Simulation summary

Crystal; Symmetry; Case; Method; Remark; Result; expt.
Sb2Te3; -; ultrathin sheet, biaxially strained in plane by -3%; HSEsol; -; ionization energy 4.95 eV; -
MgCdPb2O4; P4mm; -; hybrid DFT (HSE06); -; calculated band gap 2.12 eV; -
VSnSe4; -; ultrathin sheet, biaxially strained in plane by -1.6%; DFT-PBEsol; -; work function 5.30 eV; -
beta-ErH2; Fm-3m; -; DFT-PBEsol; doubtful: the run may have ended in a false, metastable or unconverged electronic or spin state; "density of states within about 0.2 eV of the Fermi level 5.312 states/eV per atom; mean Fermi velocity 0.348 10⁵ m/s; spin polarisation near the Fermi level -95.65 %; largest spin moment on one atom 2.466 μB"; ordered moment = 2.75 μB (powder, for Er, 166Er Mössbauer hyperfine field)
Mn6FeNi7; P4/mmm; (001) in-plane biaxial strain of -4.5%, no out-of-plane cell relaxation; SevenNet-0 (machine-learned potential); doubtful: it relaxed to a cell whose proportions differ from the given one's by over 8%; "energy relative to the unstrained cell 42.95 meV/atom; mean in-plane stress, positive in tension -13.63 GPa"; -
C15 HfW2; Fd-3m; -; DFT (r2SCAN); -; formation energy -0.17 eV per atom; -
BaSrPt2O6; P-6m2; at 7.5 GPa; DFT (r2SCAN); -; calculated smallest direct gap 2.399 eV; -
Ba2ScNbO6; P4/mmm; -; PW91; -; volume 14.5 Å³ per atom; -
Sn2SiGeS8; Pmmm; -; SevenNet-0 (machine-learned potential); doubtful: it relaxed to a cell whose proportions differ from the given one's by over 8%; lowest optical phonon at the zone centre (negative if imaginary) -195.9 cm⁻¹; -
NbTi3Si2Ge2; Pmm2; under biaxial strain of +0.8% in the (001) plane; PET-MAD-S 1.6 (machine-learned potential); -; volume 15.7 Å³ per atom; -
ScF3; Pm-3m; -; DFT (LDA); -; calculated band gap 6.18 eV; -
Ti2SnCN2; P3m1; -; DFT-PBEsol; -; volume 10.6 Å³ per atom; -
CoNi6O8; I4/mmm; -; PBE+U; -; formation energy -1.21 eV per atom; -
FeS; -; ultrathin sheet; DFT-PBEsol; -; work function 4.89 eV; -
ordered GeSe0.5Te0.5; Cm; (010) in-plane biaxial strain of +2%, no out-of-plane cell relaxation; DFT (r2SCAN); -; electron effective mass 0.25 electron masses; -
Na2CrFeO4; Imma; -; DFT (r2SCAN); -; magnetic moment 0.00 μB per atom; -
Te; Pm-3m; -; DFT (LDA); -; bulk modulus 62 GPa; Te (P3121): bulk modulus = 23 GPa (298 K)
CoMg5O6; P3m1; -; rigid-ion Morse (force field); -; bulk modulus 117 GPa; -
Y6V4Rh13; Im-3m; -; DFT-PBE; -; largest spin moment on one atom 0.900 μB; -
NiFe7N2; P4/mmm; -; hybrid DFT (HSE06); -; magnetic moment 2.07 μB per atom; -
InAl2GaO6; R3; under biaxial strain of +1% in the (0001) plane; PET-OMAD-S+D3(BJ) (machine-learned potential); -; "energy relative to the unstrained cell 2.743 meV/atom; mean in-plane stress, positive in tension 4.578 GPa"; -
Ga7P4Sb3; Cm; ordered Cm structure with 48% unlike-atom pairs; PBE+D4; doubtful: it includes the strain energy of another functional's geometry; energy relative to the Cm order with 52% unlike pairs -2.784 meV/atom; -
In2GaAs2Sb; P-3m1; under biaxial strain of -1.6% in the (0001) plane; DFT (r2SCAN); -; volume 22.9 Å³ per atom; -
Al3PAsSb; Cm; +4.5% biaxial strain in the (001) plane; DFT-PBEsol; -; "longest distance from As to its first shell of neighbours 2.544 Å; strain normal to the (001) plane -3.773 %"; -